Simulation summary

## MnTiO4 (space group I41md)
PBE results
largest local moment: 2.30 μ_B
μ_0M_s: 0.00 T
ferromagnetic stabilization energy relative to the lowest competing magnetic order: -25 meV per magnetic atom

## ScIBr (space group P-1)
r2SCAN+rVV10 results
largest local moment: 0.61 μ_B
μ_0M_s: 0.00 T
ferromagnetic stabilization energy relative to the lowest competing magnetic order: -8 meV per magnetic atom

## Fe$_2$NiLi$_3$O$_6$ (space group P-1)
r2SCAN+U results
largest local moment: 3.96 μ_B
μ_0M_s: 0.00 T
ferromagnetic stabilization energy relative to the lowest competing magnetic order: -6 meV per magnetic atom

## Fe$_3$MnWGe$_2$ (space group R3m)
PBE results
largest local moment: 2.67 μ_B
μ_0M_s: 0.38 T
magnitude of the spin polarisation of the Fermi-level density of states: 100 %
ferromagnetic stabilization energy relative to the lowest competing magnetic order: 2 meV per magnetic atom

## MnCs$_4$Sb$_2$Cl$_{12}$ (space group R-3m)
r2SCAN+U+rVV10 results
largest local moment: 4.44 μ_B
μ_0M_s: 0.00 T
ferromagnetic stabilization energy relative to the lowest competing magnetic order: -1 meV per magnetic atom

## Mg2MnTiO6 (space group R3)
PBE results
largest local moment: 2.39 μ_B
μ_0M_s: 0.34 T
ferromagnetic stabilization energy relative to the lowest competing magnetic order: 0.0 meV per magnetic atom

## CmTa4C5 (space group C2/m)
r2SCAN results
largest local moment: 6.06 μ_B
μ_0M_s: 0.00 T
magnitude of the spin polarisation of the Fermi-level density of states: 0.0 %
ferromagnetic stabilization energy relative to the lowest competing magnetic order: -5 meV per magnetic atom

## chromium orthoniobate (CrNbO$_4$) (space group Cmmm)
r2SCAN+U results
largest local moment: 2.44 μ_B
μ_0M_s: 0.00 T
ferromagnetic stabilization energy relative to the lowest competing magnetic order: -7.6 meV per magnetic atom

## UPSe (space group P4/nmm)
PBE results
largest local moment: 2.00 μ_B
μ_0M_s: 0.42 T
magnitude of the spin polarisation of the Fermi-level density of states: 86 %
ferromagnetic stabilization energy relative to the lowest competing magnetic order: 10 meV per magnetic atom
expt.: ordered moment 1.4 μB (ZrSiS type, for U); UPSe (I4/mmm): saturation moment per atom 0.3433 μB (5 K, spontaneous moment from easy-axis magnetisation)

## Fe$_5$Mn$_2$O$_{12}$ (space group R3)
r2SCAN+U results
largest local moment: 3.93 μ_B
μ_0M_s: 0.00 T
magnitude of the spin polarisation of the Fermi-level density of states: 100 %
ferromagnetic stabilization energy relative to the lowest competing magnetic order: -151 meV per magnetic atom

## chromium(IV) oxide (CrO$_2$) (space group I-42d)
r2SCAN results
largest local moment: 1.61 μ_B
μ_0M_s: 0.46 T
ferromagnetic stabilization energy relative to the lowest competing magnetic order: 22 meV per magnetic atom
expt.: CrO2 (P42/mnm): saturation magnetisation 0.647 T (298 K)

## Eu4RhPt3 (space group Pmm2)
r2SCAN results
largest local moment: 6.68 μ_B
μ_0M_s: 1.65 T
magnitude of the spin polarisation of the Fermi-level density of states: 93 %
ferromagnetic stabilization energy relative to the lowest competing magnetic order: 5 meV per magnetic atom

## Ir$_2$TaGdSb$_2$ (space group I-42d)
r2SCAN results
largest local moment: 7.04 μ_B
μ_0M_s: 0.00 T
ferromagnetic stabilization energy relative to the lowest competing magnetic order: -4 meV per magnetic atom

## CaMnC (space group P42/nnm)
r2SCAN results
largest local moment: 2.96 μ_B
μ_0M_s: 0.00 T
magnitude of the spin polarisation of the Fermi-level density of states: 0.0 %
ferromagnetic stabilization energy relative to the lowest competing magnetic order: -130 meV per magnetic atom

## Ti$_2$Mg$_2$Sc$_2$LiC (space group R-3m)
r2SCAN results
largest local moment: 0.30 μ_B
μ_0M_s: 0.12 T
magnitude of the spin polarisation of the Fermi-level density of states: 19 %
ferromagnetic stabilization energy relative to the lowest competing magnetic order: 19 meV per magnetic atom

## CoBe2 (space group P6422)
r2SCAN results
largest local moment: 0.35 μ_B
μ_0M_s: 0.14 T
magnitude of the spin polarisation of the Fermi-level density of states: 28 %
ferromagnetic stabilization energy relative to the lowest competing magnetic order: 6.5 meV per magnetic atom

## Re$_3$Ce$_2$Si$_5$ (space group P4/mnc)
r2SCAN results
largest local moment: 0.47 μ_B
μ_0M_s: 0.00 T
magnitude of the spin polarisation of the Fermi-level density of states: 0.0 %
ferromagnetic stabilization energy relative to the lowest competing magnetic order: -6 meV per magnetic atom

## tetragonal RbCrF3 perovskite (space group I4/mcm)
r2SCAN+U+rVV10 results
largest local moment: 3.10 μ_B
μ_0M_s: 0.00 T
ferromagnetic stabilization energy relative to the lowest competing magnetic order: -4.1 meV per magnetic atom

## Mn$_4$Li$_5$N$_6$ (space group Cm)
r2SCAN results
largest local moment: 3.16 μ_B
μ_0M_s: 0.00 T
ferromagnetic stabilization energy relative to the lowest competing magnetic order: -114 meV per magnetic atom

## nickel(III) fluoride (NiF$_3$) (space group P6/mmm)
r2SCAN+U results
largest local moment: 1.14 μ_B
μ_0M_s: 0.21 T
magnitude of the spin polarisation of the Fermi-level density of states: 100 %
ferromagnetic stabilization energy relative to the lowest competing magnetic order: 15.1 meV per magnetic atom

## CoBa$_2$SbO$_6$ (space group P4mm)
r2SCAN results
largest local moment: 2.73 μ_B
μ_0M_s: 0.00 T
ferromagnetic stabilization energy relative to the lowest competing magnetic order: -134 meV per magnetic atom

## SnPd$_5$Co$_2$ (space group P4/mmm)
PBE results
largest local moment: 2.11 μ_B
μ_0M_s: 0.00 T
magnitude of the spin polarisation of the Fermi-level density of states: 0.0 %
ferromagnetic stabilization energy relative to the lowest competing magnetic order: -13 meV per magnetic atom

## Fe$_2$Ca$_2$SbO$_8$ (space group C2)
r2SCAN results
largest local moment: 3.83 μ_B
μ_0M_s: 0.00 T
ferromagnetic stabilization energy relative to the lowest competing magnetic order: -48 meV per magnetic atom

## CrCu$_3$I$_4$Br$_2$ (space group P1)
r2SCAN+rVV10 results
largest local moment: 3.06 μ_B
μ_0M_s: 0.13 T
ferromagnetic stabilization energy relative to the lowest competing magnetic order: 1 meV per magnetic atom